DFT results

| Compound | Symmetry | System | expt. | Method | Remark | Result |
|---|---|---|---|---|---|---|
| Ba3CaP4As4 | Cm | - | - | MACE-MPA-0 (machine-learned potential) | doubtful: it relaxed to a cell whose proportions differ from the given one's by over 8% | formation energy -0.70 eV per atom |
| ScZrNi2 | Amm2 | - | - | PBEsol | - | Poisson's ratio (Hill average) 0.370; longitudinal speed of sound in a polycrystal 5.157 km/s; transverse speed of sound in a polycrystal 2.341 km/s; elastic Debye temperature 311.9 K |
| Mg3Ca | Fm-3m | - | - | r2SCAN | - | shear modulus (Hill average) 19.14 GPa; Young's modulus (Hill average) 47.98 GPa; elastic constant C11 44.06 GPa; elastic constant C12 26.63 GPa; elastic constant C44 32.18 GPa; Poisson's ratio (Hill average) 0.254 |
| 2H-SnS2 | P-3m1 | +0.8% uniaxial strain along [11-20] | SnS2 (P-3m1): thermal conductivity 3.45 W/(m K) (nanostructure, 16 nm, in the basal plane, 295 K, microfabricated thermoelectric measurement platform) | rev-vdW-DF2 | - | lowest optical phonon at the zone centre (negative if imaginary) 190.8 cm⁻¹; mean lattice thermal conductivity at 300 K 9.059 W/(m K); lattice thermal conductivity across the c axis at 300 K 12.51 W/(m K); lattice thermal conductivity along the c axis at 300 K 2.158 W/(m K); mean lattice thermal conductivity at 300 K with a single isotope of each element 9.226 W/(m K) |
| SrSnSO6 | P312 | - | - | PBEsol | doubtful | hole mass (harmonic mean over directions) 4.296 m_e |
| CsAgPo | P4/nmm | +2% (001) biaxial strain | - | HSE06 | - | calculated smallest direct gap 1.085 eV |
| CdZnSeTe | I212121 | P = 8 GPa | - | PBEsol | - | calculated band gap 0.90 eV |
| CaLiYIn | F-43m | - | - | BEEF-vdW | - | bulk modulus 37 GPa |
| Zr2VTa | R-3m | - | - | optB86b-vdW | not the ground state | calculated band gap 0.00 eV |
| Fe6In5Pb | Immm | - | - | r2SCAN | - | density 8.218 g/cm³; mean distance to the nearest neighbour 2.683 Å; lattice constant a 5.330 Å; lattice constant b 9.180 Å; lattice constant c 9.221 Å; mean distance from In to its 6 nearest neighbours 2.741 Å |
| BiSb3P4S4 | P1 | - | - | HSE06+D3(BJ) | - | calculated band gap 1.45 eV |
| WNi3Zn2 | P4/mmm | - | - | mBEEF | - | volume 12.0 Å³ per atom |
| SrThBr6 | C2/m | - | - | r²SCAN+D3(BJ) | - | calculated band gap 4.30 eV |
| Hf3SnS8 | P2 | - | - | r2SCAN | - | mean electron effective mass 0.61 electron masses |
| SnGe5Si2 | Cmm2 | - | - | PBEsol | - | lowest optical phonon at the zone centre (negative if imaginary) 61.88 cm⁻¹ |
| BaAl2Se2Te2 | Cccm | - | - | r2SCAN | - | static dielectric constant 9.5 |
| AlNbMo4 | P-3m1 | - | - | PBEsol | - | density of states within about 0.2 eV of the Fermi level 0.813 states/eV per atom; shear modulus (Hill average) 77.74 GPa; Young's modulus (Hill average) 209.1 GPa; elastic constant C11 340.8 GPa; elastic constant C12 188.7 GPa; elastic constant C13 148.3 GPa |
| NbMoS4 | Amm2 | - | - | rVV10 | - | volume 19.3 Å³ per atom |
| LaRuCoAs2 | I-4m2 | - | - | r2SCAN | - | resistivity at 300 K 39.0 μΩ cm |
| Mg2CdZn2Se5 | R3m | - | - | MN12-L | - | mean electron effective mass 0.15 electron masses |
| BeCd3Te4 | P-43m | - | - | r2SCAN | - | lattice constant a 6.328 Å; density 5.613 g/cm³; mean distance to the nearest neighbour 2.622 Å; mean distance from Cd to its 4 nearest neighbours 2.831 Å |
| Sn2GeSi5 | P3m1 | +1.6% (0001) biaxial strain | - | HISS+SOC | doubtful | calculated smallest direct gap 0.259 eV |
| full-Heusler LiIrGa2 | - | - | - | PBEsol | - | density of states within about 0.2 eV of the Fermi level 0.385 states/eV per atom; mean Fermi velocity 8.162 10⁵ m/s; shear modulus (Hill average) 43.59 GPa; Young's modulus (Hill average) 118.5 GPa; elastic constant C11 158.5 GPa; elastic constant C12 130.7 GPa |
| CaBi | P63/mmc | +1.6% biaxial strain in the (0001) plane, other dimensions held | - | LDA | - | density of states within about 0.2 eV of the Fermi level 0.337 states/eV per atom; mean Fermi velocity 7.603 10⁵ m/s; mean in-plane stress, positive in tension 1.411 GPa |
| TaCu5Al4 | P4/mmm | - | - | PBEsol | - | volume 13.2 Å³ per atom |
| NaZnSH | R-3m | - | - | r2SCAN | - | static dielectric constant 8.7 |
| Mg2GaBiO6 | R3 | - | - | PBEsol | - | bulk modulus 154 GPa |
| La2LuY3Bi6 | C2/m | - | - | HISS | - | volume 32.9 Å³ per atom |
| Be2HgSSe2 | Cmc21 | - | - | PBEsol | without LO-TO splitting | highest zone-center phonon frequency 541 cm⁻¹ |
| InGa3Al2N6 | Pmm2 | - | - | r2SCAN | - | hole mass (harmonic mean over directions) 0.659 m_e; shear modulus (Hill average) 105.2 GPa; Young's modulus (Hill average) 266.1 GPa; Poisson's ratio (Hill average) 0.265; Vickers hardness (empirical estimate) 15.88 GPa |
| Ta2Cu3IrAl2 | P4mm | keeping the Ta2Ru3IrAl2 lattice | - | HSE06 | - | density of states within about 0.2 eV of the Fermi level 0.475 states/eV per atom |
| C15 NbCr2 | Fd-3m | uniaxially strained by +1.6% along [001], zero transverse strain | - | MS-B86bl | - | density of states within about 0.2 eV of the Fermi level 1.073 states/eV per atom; energy relative to the unstrained cell 2.763 meV/atom; uniaxial stress, positive in tension 4.392 GPa |